DFT results

W3Pd8Ni12Si6 (space group Fm-3m)
functional: PBE
lattice parameter a: 11.54 angstrom

MnP-type AsFe (space group Pnma)
functional: PBE
lattice parameter a: 5.468 angstrom
unit cell dimension b: 3.275 angstrom
cell parameter along the c axis: 6.045 angstrom
ρ: 8.024 g/cc
mean distance to the closest neighbouring atom: 2.336 angstrom
minimum first-shell coordination distance d_min of As: 2.336 angstrom
lab value: a = 5.442, b = 3.373, c = 6.028 Å (orthorhombic MnP-type, 300 K, Pnma setting, diffraction, on the paper's own axes), density 7.86 g/cm³

tetragonal BaO6SrZr2 (space group P4/mmm), -0.75% biaxial strain in the (001) plane
functional: PBEsol
lattice parameter a: 4.126 angstrom
cell parameter along the c axis: 8.344 angstrom
ρ: 5.883 g/cc
mean distance to the closest neighbouring atom: 2.236 angstrom
minimum first-shell coordination distance d_min of Sr: 2.894 angstrom
longest Sr–neighbour distance in the first coordination sphere: 2.918 angstrom

tetragonal BC2Zr3 (space group I4/mmm), at 16 GPa
functional: PBE
lattice parameter a: 3.291 angstrom
ρ: 6.790 g/cc
average of the 6 shortest interatomic distances from the Zr site: 2.325 angstrom

monoclinic NbPtS4 (space group P2/m)
functional: PBE+D3(BJ)
lattice parameter a: 5.427 angstrom
unit cell dimension b: 3.493 angstrom
cell parameter along the c axis: 5.946 angstrom
ρ: 6.133 g/cc
mean distance to the closest neighbouring atom: 2.422 angstrom
angle β between the conventional lattice vectors a and c: 90.85 degrees

orthorhombic Hg2MgO4Zn (space group Pmmm), at 4 GPa
functional: r2SCAN
lattice parameter a: 3.270 angstrom
unit cell dimension b: 4.583 angstrom
cell parameter along the c axis: 6.524 angstrom
ρ: 9.423 g/cc
mean distance to the closest neighbouring atom: 2.291 angstrom
minimum first-shell coordination distance d_min of Mg: 2.291 angstrom

rhombohedral C2VWZr (space group R3m), +2.4% biaxial strain in the (0001) plane
functional: PBEsol
lattice parameter a: 3.167 angstrom
cell parameter along the c axis: 21.38 angstrom
ρ: 9.394 g/cc
mean distance to the closest neighbouring atom: 2.141 angstrom
minimum first-shell coordination distance d_min of Zr: 2.230 angstrom
longest Zr–neighbour distance in the first coordination sphere: 2.230 angstrom

InGa4N5 (space group R3m), -1.5% biaxial strain in the (0001) plane
functional: LDA
lattice parameter a: 3.169 angstrom
cell parameter along the c axis: 40.00 angstrom
ρ: 6.643 g/cc
mean distance to the closest neighbouring atom: 1.933 angstrom
minimum first-shell coordination distance d_min of In: 2.054 angstrom
longest In–neighbour distance in the first coordination sphere: 2.142 angstrom

xenotime-type O4PSc
functional: PBEsol
lattice parameter a: 6.585 angstrom
cell parameter along the c axis: 5.787 angstrom
ρ: 3.704 g/cc
mean distance to the closest neighbouring atom: 1.646 angstrom
minimum first-shell coordination distance d_min of O: 1.545 angstrom
longest O–neighbour distance in the first coordination sphere: 1.545 angstrom
lab value: a = 6.574, c = 5.791 Å (zircon), density 3.71 g/cm³ (pretulite, calculated from X-ray cell)

triclinic O12Si3Ti2Zr (space group P1)
functional: PBEsol
lattice parameter a: 5.425 angstrom
unit cell dimension b: 5.864 angstrom
cell parameter along the c axis: 9.277 angstrom
ρ: 2.610 g/cc
mean distance to the closest neighbouring atom: 1.683 angstrom

monoclinic ordered Ge0.5Si0.5O2 (space group P21/c), -0.5% uniaxial strain along [010]
functional: PBEsol
lattice parameter a: 5.130 angstrom
unit cell dimension b: 4.301 angstrom
cell parameter along the c axis: 5.129 angstrom
ρ: 5.297 g/cc
mean distance to the closest neighbouring atom: 1.787 angstrom
minimum first-shell coordination distance d_min of Ge: 1.863 angstrom

orthorhombic CoSe (space group Cmcm)
functional: PBE
lattice parameter a: 3.626 angstrom
unit cell dimension b: 6.274 angstrom
cell parameter along the c axis: 5.217 angstrom
ρ: 7.717 g/cc
mean distance to the closest neighbouring atom: 2.463 angstrom
minimum first-shell coordination distance d_min of Se: 2.463 angstrom
lab value: CoSe (freboldite, P63/mmc): density 7.56 g/cm³ (X-ray density)